In the lab, ZnO2 (Pa-3) shows a formation enthalpy of -300 kJ/mol. With WC, we obtain for cubic ZnO<sub>2</sub> a formation energy of -0.93 eV/atom.
Calculations on a neutral gallium monovacancy (5-fold site) in Y<sub>2</sub>Au<sub>4</sub>ZnGa<sub>3</sub> in #115 (30-atom supercell, referenced to the pure elements) with BEEF-vdW (remark: doubtful: it includes the strain energy of another functional's geometry) yield a formation energy of 0.17 eV.
With rigid-ion Morse (force field), we obtain for the BaTiO<sub>3</sub>(001) surface in #12 (6.0 Å thick film) a surface energy of 0.88 J/m2.
With r²SCAN+D3(BJ), we obtain for iridium at the molybdenum position in 2H-MoS<sub>2</sub> (1 out of 8) a calculated widest gap near the Fermi level of 0.354 eV and a calculated gap between filled and empty levels of 0.000 eV.
Calculations on iodine at the chlorine position in Fr<sub>2</sub>SiCl<sub>6</sub> in #225 (1 out of 24) with r²SCAN0 yield a calculated widest gap near the Fermi level of 4.738 eV and a calculated gap between filled and empty levels of 4.738 eV.
With PBEsol, we obtain for the (11-20) surface of Ti4GaC2S in P-6m2 (6.2 Å film) a density of states within about 0.2 eV of the Fermi level of 0.582 states/eV per atom.
With OFR2, we obtain for hexagonal YGaO<sub>3</sub> in #185 (remark: doubtful: it includes the strain energy of another functional's geometry) a formation energy of -2.85 eV/atom.
Calculations on antimony at the phosphorus position in Ti<sub>4</sub>CP<sub>2</sub>N in #164 (1 out of 8) with r²SCAN+SOC yield a density of states within about 0.4 eV of the Fermi level of 0.418 states/eV per atom.
With HSE06, we obtain for bismuth at the titanium position (site 2 of 2) in TiAl<sub>3</sub> in #139 (dopant: Bi, 12.5%) a density of states within about 0.4 eV of the Fermi level of 0.297 states/eV per atom.
In the lab, ZnSnO3 (R-3) shows a band gap of 3.7 eV (powder, optical absorption). With r2SCAN, we obtain for ZnSnO<sub>3</sub> in #30 a calculated smallest direct gap of 1.725 eV.
Calculations on a nanosheet of MgPSe<sub>3</sub> in #148 (layer count 3) with r²SCAN+rVV10 yield an electron affinity of 3.79 eV.
Calculations on the TiRuRhZn(110) surface in #99 (6.5 Å thick film) with HSE06 yield a work function of 4.60 eV.
Calculations on neutral antisite indium on the iron sublattice in FeIn<sub>2</sub>O<sub>4</sub> in #141 (periodic cell with 28 atoms) with r2SCAN (remark: doubtful) yield a density of states within about 0.4 eV of the Fermi level of 0.147 states/eV per atom.
With PBEsol, we obtain for neutral antisite aluminum on the antimony sublattice (site 7 of 8) in ordered In<sub>0.375</sub>Ga<sub>0.5</sub>Al<sub>0.125</sub>Sb in #8 (48-atom supercell, referenced to the pure elements) a formation energy of 1.65 eV.
Calculations on the Ti<sub>2</sub>Cr<sub>2</sub>C<sub>3</sub>N(11-20) surface in #166 (5.9 Å thick film) with PBEsol yield a work function of 4.14 eV.
Calculations on neutral antisite zirconium on the palladium sublattice (site 4 of 4) in Zr<sub>2</sub>Pd<sub>9</sub>Ge in #123 (24-atom supercell, referenced to the pure elements) with r2SCAN yield a formation energy of 0.34 eV.
Calculations on rhenium at the gold position in B11 TiAu in #129 (1 out of 16) with r²SCAN-L (remark: doubtful: the average over energy may be far from the value at the Fermi level itself, and can even change the other way) yield a density of states within about 0.4 eV of the Fermi level of 0.677 states/eV per atom.
With r²SCAN+D3(BJ), we obtain for bismuth at the selenium position (3-fold site) in TiSe<sub>5</sub> in #63 (dopant: Bi, 3.33%) a lattice constant a of 3.546 Å, a lattice constant b of 13.51 Å, a lattice constant c of 12.21 Å, a mean distance from the doped site to its 3 nearest neighbours of 2.853 Å and a change in volume per atom of 0.818 %.
With PBEsol, we obtain for BaSn<sub>2</sub>O<sub>3</sub> in #74 a volume of 21.0 Å³/atom.
With HSE06, we obtain for KCNSe in #14 a calculated widest gap near the Fermi level of 4.674 eV and a calculated gap between filled and empty levels of 4.674 eV.
Calculations on zinc at the silicon position (site 3 of 3) in Ca<sub>2</sub>RhPt<sub>3</sub>Si<sub>4</sub> in #21 (1 out of 12) with PBEsol yield a density of states within about 0.4 eV of the Fermi level of 0.384 states/eV per atom.
With PBEsol, we obtain for the YLuS<sub>3</sub>(110) surface in #63 (7.1 Å thick film) an ionization energy of 5.38 eV.
Calculations on the Sc<sub>4</sub>IrCu<sub>2</sub>Al(10-10) surface in #166 (5.3 Å thick film) with LDA yield a work function of 3.14 eV.
With r2SCAN, we obtain for PdAl<sub>3</sub> in #11 a density of states within about 0.4 eV of the Fermi level of 0.266 states/eV per atom.
Calculations on Zr6Ga2Al in P-62m with HSEsol yield a calculated band gap of 0.00 eV.
With LDA, we obtain for the δ-Al<sub>3</sub>Ni<sub>2</sub>(11-20) surface (8.0 Å thick film) (remark: doubtful: it includes the strain energy of another functional's geometry) a surface energy of 1.96 J/m2.
Calculations on F substituting for N in Al6C3N2 in R-3m (1 in 8) with HSE06 yield a calculated widest gap near the Fermi level of 0.776 eV and a calculated gap between filled and empty levels of 0.776 eV.
With optPBE-vdW, we obtain for the (11-20) surface of MnFeNi2 in R3m (7.3 Å film) (remark: doubtful) a net magnetic moment of 0.62 μB/atom.
Measurements on Ba3SnO (Pm-3m) find a volume of 32.34 Å³/atom (diffraction). With MACE-MPA-0 (machine-learned potential), we obtain for antiperovskite Ba<sub>3</sub>SnO a volume of 33.2 Å³/atom.
With r2SCAN, we obtain for a neutral carbon monovacancy (site 3 of 4) in Zr<sub>6</sub>TiC<sub>7</sub> in #166 (periodic cell with 42 atoms) a mean outward shift of the defect site's first shell of neighbours of 0.107 Å and a largest shift of a host atom of 0.107 Å.
Experimentally, bulk ZrS2 (P-3m1) has a band gap of 1.82 eV. With HSE06+D3, we obtain for a nanosheet of ZrS<sub>2</sub> in #166 (layer count 3) a calculated band gap of 1.85 eV.
With HSE06, we obtain for the OsSbTe(001) surface in #14 (9.2 Å thick film) (remark: doubtful) a work function of 4.81 eV.